Simulation summary

LDA run on Ga₂Pt₂Ba (100) [P4/nmm], 6.7 Å film finished: computed Eg = 0.00 eV
HSE run on Ba2Au6ZnGa [R-3m], Cd substituting for Ga, 1 in 4 finished: DOS within ~0.4 eV of EF = 0.363 states/eV per atom
HSE run on TiCoAgAl [P4mm], (110) surface, 12.1 Å film finished: computed Eg = 0.00 eV
GGA-PBEsol run on YZnAsO [R-3m], neutral As vacancy, 32-atom cell (remark: doubtful: the moment doesn't fit the electron count, so bands are partly filled on this k-mesh) finished: computed energy separation between the highest filled and lowest empty states = 0.000 eV
r²SCAN run on V6Ga2C, (101) film, about 9 Å thick (on the ordered crystal's own axes) finished: vacuum work function = 4.31 eV
SOGGA run on NiAgTe₂ [R3̄m], cobalt substitutional on silver (Co_{Ag}), 1 in 7 finished: ΔE_sub = 0.65 eV
mBEEF run on SiS₂, atomically thin sheet finished: CBM depth below vacuum = 5.03 eV
WC run on AgAu₂Y₃ [P4/mmm], neutral gold vacancy (V_{Au}), 24-atom cell finished: DOS within ~0.4 eV of EF = 0.790 states/eV per atom
r²SCAN run on ZnCdMg₂O₄ [Pm], gallium substitutional on cadmium (Ga_{Cd}) (site 1 of 2), 1 in 4 finished: lattice parameter a = 5.745 angstrom, b-axis length = 3.328 angstrom, c lattice constant = 10.60 angstrom, mean dopant–neighbour distance over the 4 closest atoms = 1.881 angstrom, volume change per atom = -1.566 %
r2SCAN+rVV10 run on Al₃Rh [P4₂/mnm], germanium substitutional on aluminum (Ge_{Al}) (2-fold site), 1 in 24 (remark: doubtful) finished: ΔE_sub = 0.96 eV
GAM run on Ti4SiBi2, (101) film, about 9 Å thick (on the ordered crystal's own axes), with Hf for the outermost Ti finished: computed Eg = 0.00 eV
r2SCAN+D3(BJ) run on ordered ReS₀.₅Se₁.₅ [P1̄], atomically thin sheet, 1 layer finished: ΔEf = -0.46 eV per atom
r²SCAN run on Pt₄RhV₃ [Amm2] finished: atomic volume = 14.1 Å³/atom
GGA-PBEsol run on Co₃Mn₅ [Cmmm], neutral manganese on the cobalt site (Mn_{Co}) (next to 2 Co and 10 Mn), 32-atom cell, Mn-rich (remark: doubtful: the cells may be in different spin or electronic states, so their differences needn't come from the stated change) finished: formation enthalpy = 0.01 eV
GGA-PBEsol run on Nb₃Ti₂N₅ (001) [C2/m], 4.8 Å film finished: DOS within ~0.2 eV of EF = 0.512 states/eV per atom
HSE run on Sn₂Y₂La₂O [I4/mmm], neutral oxygen vacancy (V_{O}), 35-atom cell finished: DOS within ~0.4 eV of EF = 0.721 states/eV per atom
PET-OMat-S (machine-learned potential) run on GaNiF₆ [R3̄] finished: polycrystalline shear modulus in the Voigt-Reuss-Hill approximation = 42.55 GPa, Hill Young's modulus EH = 96.70 GPa, stiffness matrix element C11 = 88.29 GPa, stiffness matrix element C12 = -9.95 GPa, stiffness matrix element C13 = 40.04 GPa, stiffness matrix element C33 = 128.2 GPa
PBE0@PBE run on SnSSe [P6₃mc], atomically thin sheet, 1 layer finished: computed Eg = 2.41 eV [experiment: SnSSe (alloy, P-3m1): band gap = 1.59 eV (nanostructure, diffuse reflectance)]
GGA-PBEsol run on hexagonal ZnS, rhenium substitutional on zinc (Re_{Zn}), 1 in 24 finished: total magnetization of the cell = 1 μ_B, largest atomic spin magnetic moment = 0.390 μ_B
HSE run on YInO3 [P63cm], Ba substituting for Y (site 2 of 2), 1 in 6 finished: computed widest band gap in the vicinity of the Fermi level = 3.233 eV, computed energy separation between the highest filled and lowest empty states = 0.000 eV, total magnetization of the cell = 1 μ_B, largest atomic spin magnetic moment = 0.100 μ_B [experiment: undoped YInO3 (P63cm): band gap = 3.8 eV (powder, diffuse reflectance edge)]
GGA-PBEsol run on IrTi₃O [Cmcm] finished: bulk elastic modulus = 211 GPa
GGA-PBEsol run on HfBi₂SrO₆ [R3] finished: effective mass of electrons = 0.87 m₀
HSE run on MgGeN₂ (110) [I4̄2d], 8.3 Å film finished: computed lowest direct bandgap = 3.105 eV [experiment: MgGeN2 (Pna21): band gap = 4.28 eV (film, optical transmittance)]
HSE run on LaCu2Ga3 [P6/mmm], Hg substituting for Ga, 1 in 18 finished: DOS within ~0.4 eV of EF = 0.261 states/eV per atom